DFT results

Within PET-OMat-S (machine-learned potential), Mg2SnTe3 [P-3m1] is found to have a shear modulus (Hill average) of 24.63 GPa, a Young's modulus (Hill average) of 62.02 GPa, an elastic constant C11 of 73.11 GPa, an elastic constant C12 of 24.55 GPa, an elastic constant C13 of 29.96 GPa and an elastic constant C33 of 71.40 GPa. As4 Cu1 Hf2 [P-4m2] was studied in MACE-MPA-0 (machine-learned potential), where its elastic constant C44 equals 70.73 GPa, its Poisson's ratio (Hill average) equals 0.277, its longitudinal speed of sound in a polycrystal equals 4.707 km/s, its transverse speed of sound in a polycrystal equals 2.615 km/s and its elastic Debye temperature equals 328.4 K. MgAgZn [I4mm] was studied in PET-OMAD-S (machine-learned potential), where its lowest optical phonon at the zone centre (negative if imaginary) equals 133.3 cm⁻¹. Within LDA, τ-manganese aluminum [P4/mmm] is found to have a net magnetic moment of 1.3 μB per atom. Within HISS, Ag2 Cu1 Pt1 [Cmmm] (on the lattice of PtPd2Cu) is found to have a calculated band gap of 0.0 eV. Pd3 Ti1 Zn2 [P4/mmm] was studied in PBEsol, where its transverse speed of sound in a polycrystal equals 2.499 km/s and its elastic Debye temperature equals 345.5 K. Mo1 Nb1 Ru1 [P4/nmm] was studied in PBEsol, where its elastic constant C33 equals 360.8 GPa, its elastic constant C44 equals 70.23 GPa, its Drude plasma energy (mean over directions) equals 4.608 eV, its Drude plasma energy (in the basal plane) equals 4.753 eV, its Drude plasma energy (along c) equals 4.304 eV and its resistivity times mean free path, ρλ (mean over directions) equals 10.71 10⁻¹⁶ Ω m². SrMgSe2 [R3m] was studied in PET-MAD-S 1.6 (machine-learned potential), where its formation energy equals -1.8 eV per atom. Au2 Cu1 Ta1 [P4/mmm] was studied in PBEsol (remark: without LO-TO splitting), where its highest zone-center phonon frequency equals 194 cm⁻¹. Within HSE06, Ca3 Ge1 O5 [P-43m] (remark: without LO-TO splitting) is found to have a highest zone-center phonon frequency of 800 cm⁻¹. Within RS-DDH, ScIn2AlN4 [Cmmm] (at 6 GPa) is found to have a calculated band gap of 2.2 eV. Within vdW-DF-cx, Fe2 Hf1 Pd9 [P-3m1] (remark: not the ground state; doubtful: it includes the strain energy of another functional's geometry) is found to have a formation energy of -0.3 eV per atom. cesium monoxide [P4_2/mnm] was studied in LDA, where its volume equals 32 Å³ per atom. Measurements on Cs2O (R-3m) find a volume of 33.10 Å³/atom (diffraction). In2Al3Sb5 [R3m] was studied in PBEsol, where its formation energy equals -0.1 eV per atom. Ca1 Cd3 O4 [Pmmm] was studied in HSE06, where its volume equals 13 Å³ per atom. Within HSE06, Er1 Fe2 Si2 [I4/mmm] (+2% biaxial strain in the (001) plane) is found to have a spin polarisation near the Fermi level of -4.44 % and a largest spin moment on one atom of 2.990 μB. Mg1 Sn1 Zr2 [P4/mmm] was studied in vdW-DF-C09, where its volume equals 21 Å³ per atom. CsKIn2O2 [Cm] was studied in N12, where its calculated smallest direct gap equals 1.372 eV. As1 H1 Ti1 [F-43m] was studied in PBEsol, where its formation energy equals 0.0 eV per atom. Ga3 In1 P1 Sb3 [Amm2] was studied in TASK, where its density of states within about 0.2 eV of the Fermi level equals 0.023 states/eV per atom. Within PBEsol, C1 Mg1 Sc1 Sn1 Ti1 [Pmmm] (+0.75% uniaxial strain along [010]) is found to have a lowest optical phonon at the zone centre (negative if imaginary) of 126.2 cm⁻¹. Ca1 O2 Sr1 [I4_1/amd] was studied in r2SCAN (remark: without LO-TO splitting), where its highest zone-center phonon frequency equals 359 cm⁻¹. Within PBEsol, Al2 B6 N5 P3 [P3m1] is found to have a lowest optical phonon at the zone centre (negative if imaginary) of 87.56 cm⁻¹. Cu2SnO2 [C2/c] was studied in SG4, where its volume equals 13 Å³ per atom. Au7 Cu1 Pd1 [P312] was studied in LDA, where its density of states within about 0.4 eV of the Fermi level equals 0.316 states/eV per atom, its energy of mixing from Pd2Au7 and Cu2Au7 in the P-31m structure equals -3.930 meV/atom and its highest zone-centre vibration of the computed cell equals 182.6 cm⁻¹. Within PBEsol, CaCo2Si2N [I4/mmm] (remark: without LO-TO splitting) is found to have a highest zone-center phonon frequency of 966 cm⁻¹. Within PBEsol, YAlO3 [Pnma] (-1.6% biaxial strain in the (001) plane) is found to have a static dielectric constant of 17. When unstrained YAlO3 (orthorhombic, Pnma) is measured, the static permittivity is 16 (at 1 MHz). WMoTaC3 [P-6] was studied in vdW-DF3-opt2, where its volume equals 11 Å³ per atom. Ga1 Mg2 Na1 O4 [I-42m] was studied in LDA (remark: doubtful: it includes the strain energy of another functional's geometry), where its formation energy equals -2.4 eV per atom. Within HSE06, C4 Cu1 Ga1 N4 [P-43m] (+1.5% uniaxial strain along [111], other dimensions held) is found to have a calculated band gap of 4.7 eV. C3 Hf1 Nb1 Ti1 [I4mm] was studied in r2SCAN, where its volume equals 11 Å³ per atom. Mg1 N1 Sc1 V2 [P4/mmm] was studied in PBEsol, where its elastic constant C33 equals 279.1 GPa, its elastic constant C44 equals 68.86 GPa, its Drude plasma energy (mean over directions) equals 2.830 eV, its Drude plasma energy (in the basal plane) equals 2.618 eV, its Drude plasma energy (along c) equals 3.211 eV and its resistivity times mean free path, ρλ (mean over directions) equals 15.93 10⁻¹⁶ Ω m².